Simulation summary

DFT (PBEsol) run on CuNb2Hf2 [I4/mmm] finished: heat of formation = -0.1 eV atom⁻¹
WC run on Fe3WSi2 [P4/mmm], -0.75% strain applied along the [100] axis finished: average DOS within approximately ±0.2 eV of the Fermi level = 0.558 states/eV per atom
DFT-LDA run on AuAsSe [Cm], using the AuAsTe cell parameters finished: average DOS within approximately ±0.2 eV of the Fermi level = 0.307 states/eV per atom
DFT (PBEsol) run on ZnRb2GeSe4 [I-42m], -1% (100) biaxial strain finished: static dielectric constant = 9
r2SCAN meta-GGA run on SrBaF4 [P4/nmm], m/n superlattice, m = 2, n = 2 finished: mass per unit volume = 4.642 g/cm3, nearest-neighbor distance averaged over all atoms = 2.579 Å, a-axis lattice constant = 4.223 Å, lattice parameter c = 12.07 Å, mean interatomic distance between strontium and its 8 nearest neighbouring atoms = 2.544 Å, mean interatomic distance between barium and its 8 nearest neighbouring atoms = 2.648 Å
HSE06 hybrid DFT run on AlGa2B3N2P4 [Cm], -0.75% (001) biaxial strain finished: computed Eg (direct) = 1.000 eV, elastic strain energy = 1.397 meV atom⁻¹, mean biaxial stress (tension positive) = -2.300 GPa
DFT-LDA run on rubidium bisulfide [I4/m] finished: atomic volume = 20 A^3/atom
DFT (PBEsol) run on YAsS2 [Cm] finished: mass per unit volume = 3.627 g/cm3, nearest-neighbor distance averaged over all atoms = 2.477 Å, a-axis lattice constant = 15.73 Å, length of lattice vector b = 3.888 Å, lattice parameter c = 6.915 Å, β angle of the conventional unit cell = 99.29 degrees
r2SCAN+D3(BJ)-ATM+SOC run on Ta8Au [I4/mmm] finished: computed band gap = 0.0 eV
r2SCAN+D3(BJ) run on Ge3Ga3Sb3SeS2 [P31m] finished: a-axis lattice constant = 6.763 Å, lattice parameter c = 7.969 Å, mass per unit volume = 4.922 g/cm3, nearest-neighbor distance averaged over all atoms = 2.465 Å, shortest Sb–neighbor distance in the first coordination shell = 2.593 Å, d_max from Sb to its first coordination shell = 2.596 Å
HSE06 hybrid DFT run on SnPS3 [R-3], -3% uniaxial strain along [11-20], other dimensions held finished: computed Eg (direct) = 2.364 eV
MACE-MPA-0 (machine-learned potential) run on MgNb2O6 [C2/m] (remark: without LO-TO splitting) finished: top zone-centre optical mode = 856 cm^-1; vs measured: MgNb2O6 (Pbcn): highest zone-centre phonon = 906.8 cm⁻¹ (powder, doped, Raman)
r2SCAN meta-GGA run on K2AlH5 [P4/mmm] finished: atomic volume = 15 A^3/atom
r2SCAN meta-GGA run on OsRbCsO2F4 [Cm], -3% (001) biaxial strain finished: d_max from Cs to its first coordination shell = 3.413 Å, ε⊥ (normal to the (001) plane) = 3.432 %
SevenNet-l3i5 (machine-learned potential) run on Ga4NP2Sb [R3m] finished: heat of formation = -0.1 eV atom⁻¹
DFT (PBEsol) run on MgCa5SSe5 [Cm] finished: ⟨ε∞⟩ = 5.875, long-wavelength index of refraction (isotropic average) = 2.424
SevenNet-0 (machine-learned potential) run on Zr3C [Immm] finished: incompressibility = 89 GPa
r2SCAN+SOC run on TlCaSbBr6 [P312] finished: atomic volume = 37 A^3/atom
PET-OMat-S+D3(BJ) (machine-learned potential) run on CGe2Si5 [I-42m], +1.5% shear strain between [110] and [001] finished: elastic strain energy = 1.057 meV atom⁻¹, shear stress component = 1.269 GPa
HSE06 hybrid DFT run on Co2CaGe2 [Fmmm] finished: computed band gap = 0.0 eV
HSE12s run on In2Sc3P3N2 [C2/m] finished: average DOS within approximately ±0.4 eV of the Fermi level = 0.115 states/eV per atom
r2SCAN+SOC run on Pd3Ge [I4/mcm] finished: atomic volume = 15 A^3/atom
r2SCAN meta-GGA run on 6H-SiC [P63mc], +2% biaxial strain in the (11-20) plane finished: computed band gap = 2.2 eV; vs measured: unstrained SiC (α (mainly 6H), P63mc): band gap = 2.86 eV (298 K)
r2SCAN meta-GGA run on PbGe8Si3 [P3m1] finished: atomic volume = 23 A^3/atom